Calculated properties

At the PBE level, a (110) film of AlAs (thickness ~12 Å, P replacing the outermost As atoms) shows an E_vac − E_CBM of 4.37 eV. According to r2SCAN, HfZrN₂ [P4/mmm] has a K_0 of 273 GPa. According to rev-vdW-DF2, a sheet of CdNi₂Br₆ [C2/m] (2 layers thick) has a magnetization M of 0.44 μB/atom. At the PBEsol level, the (010) facet of FeB-type YNi (slab thickness = 4.1 Å) shows an average nearest-neighbor distance of 2.457 Å, an extent of the slab's atomic coordinates along the surface normal of 2.097 Å and a closest atom–atom distance of 2.291 Å. At the HSE06@PBE level, a (0001) film of Ga2O3 (about 9 Å thick, with Lu for the outermost Ga) shows a calculated smallest valence-to-conduction band gap at the same k-point of 3.310 eV. At the PBE+D3(BJ) level, In₃GaSe₄ [P2₁/m] shows an average interlayer spacing of 8.285 Å. At the PBEsol level, ScAlN2 [P3m1] shows a cell volume per atom of 12.2 Å³ per atom. At the r2SCAN level, B₄N₃P [Cm] shows a calculated smallest valence-to-conduction band gap at the same k-point of 1.252 eV. According to PBE, the (010) surface of Li2AgBr3 [C2/m] (12.0 Å film) has an average nearest-neighbor distance of 2.627 Å, an extent of the slab's atomic coordinates along the surface normal of 10.12 Å and a closest atom–atom distance of 2.473 Å. At the HSE06@PBE level, a sheet of Ge₂SSe [Pmc2₁] (1-layer) shows a valence band maximum below the vacuum level of 4.91 eV. As measured, Ge2SSe (alloy, Pnma) has an ionisation energy of 5.6 eV (XPS). According to PBE+D3(BJ), a sheet of BiSbSe₂Te [R3m] (2 layers thick) has a calculated energy gap of 0.56 eV. When bulk BiSbSe2Te (alloy, R-3m) is measured, the band gap is 0.26 eV (5 K, onset of infrared transmittance). At the PBEsol level, a neutral O vacancy (next to 4 Mg and 2 Zn) in Mg₄ZnO₅ [C2/m] (30-atom supercell, referenced to the pure elements) shows a ΔE_f of 5.58 eV. According to PBE, the (10-10) facet of wurtzite CdTe (slab thickness = 8.1 Å) has a valence band maximum below the vacuum level of 5.34 eV. Measurements on CdTe (F-43m) find an ionisation energy of 5.7 eV. According to r2SCAN+D4, a neutral S vacancy in Al₂S₃ [R-3c] (S-rich limit, 40-atom supercell) has a ΔE_f of 4.38 eV. According to PBE, the (100) facet of LiCuIn₄ [I422] (slab thickness = 13.5 Å) has an electron work function of 3.80 eV. At the PBEsol+D3(BJ) level, S replacing N (next to 2 Al and 2 Ga) in GaAl₂N₃ [Cmc2₁] (1/18 substitution) (remark: doubtful: it includes the strain energy of another functional's geometry) shows a substitution energy of 3.28 eV. According to PBE, Ba₂SrCaTi₄O₁₂ [I4/mmm] has a density ρ of 5.199 g/cm³, an average nearest-neighbor distance of 2.148 Å, a unit cell dimension a of 7.957 Å, a c-axis length of 7.929 Å, a mean Sr–neighbor distance (12 nearest neighbors) of 2.797 Å and a mean Ca–neighbor distance (12 nearest neighbors) of 2.785 Å. According to PBEsol, the (010) facet of CsI₃ [Pnma] (slab thickness = 13.6 Å) has an average nearest-neighbor distance of 3.132 Å, an extent of the slab's atomic coordinates along the surface normal of 10.40 Å and a closest atom–atom distance of 2.882 Å. At the PW91+U level, Ag substituting for Hf in TiHf2O6 [C222] (25% Ag) shows a net spin magnetic moment per cell of 1 μB and a largest single-site spin moment (m_max) of 0.193 μB. According to PBEsol, Ta₂NbN₃ [Amm2] has a heat of formation of -1.37 eV per atom. According to PBE+D3(BJ), ZrSnSe₄ [C2/m] has a softest optical mode frequency at q = 0 (negative if unstable) of 30.40 1/cm. At the r2SCAN level, In substituting for Sn (site 2 of 2) in Ag5CuSn2 [Pm] (1 in 8) (remark: doubtful: it includes the strain energy of another functional's geometry) shows a substitution energy of -0.37 eV. At the PBE level, the (11-20) facet of MgPbSSe [R3m] (slab thickness = 4.0 Å) shows a surface energy σ of 0.19 J/m2. At the r2SCAN level, the (010) facet of BiSbSTe₂ [Pm] (slab thickness = 14.7 Å) shows a valence band maximum below the vacuum level of 4.99 eV.